1. cubic Laves phase LuAl2: rVV10 heat of formation -0.48 eV per atom
2. orthorhombic GeS2 [Fdd2]: r2SCAN-L heat of formation -0.38 eV per atom [experiment: GeS2 (P21/c): formation enthalpy -0.431 eV per atom (at 298 K, by fluorine bomb calorimetry)]
3. β-MgMoO4 [C2/m]: revPBE heat of formation -2.21 eV per atom [experiment: formation enthalpy -1401.2 kJ/mol (298 K)]
4. PrH2 [Fm-3m]: GGA-PBEsol heat of formation -0.67 eV per atom [experiment: formation enthalpy -0.72 eV/atom (from dissociation pressures)]
5. K2Mo3O10 [C2/c]: PBE+U heat of formation -2.10 eV per atom
6. antifluorite Li2Se: B3LYP heat of formation -1.51 eV per atom [experiment: formation enthalpy -96 kcal/mol (298 K)]
7. fluorite-type LuH2 [Fm-3m]: r2SCAN+rVV10 heat of formation -0.79 eV per atom [experiment: formation enthalpy -208 kJ/mol]
8. MnGa4 [Im-3m]: GGA-PBE heat of formation -0.17 eV per atom
9. Co2Si [Pnma]: LAK heat of formation -0.10 eV per atom [experiment: formation enthalpy -117.2 kJ/mol, or -0.4049 eV/atom (298 K)]
10. tetragonal USi2: r2SCAN, corrected for spin-orbit coupling heat of formation -0.43 eV per atom [experiment: formation enthalpy -131 kJ/mol (direct-reaction calorimetry)]
11. B6P [R-3m]: vdW-DF3-opt2 heat of formation -0.30 eV per atom [experiment: formation enthalpy -129.7 kJ/mol (298 K, from white phosphorus; uncertainty up to 25 kcal/mol; assumed Debye temperature used, vapour equilibrium)]
12. orthorhombic Cs2SO4: BEEF-vdW, with its ensemble's spread heat of formation -1.90 eV per atom [experiment: formation enthalpy -1443 kJ/mol (orthorhombic)]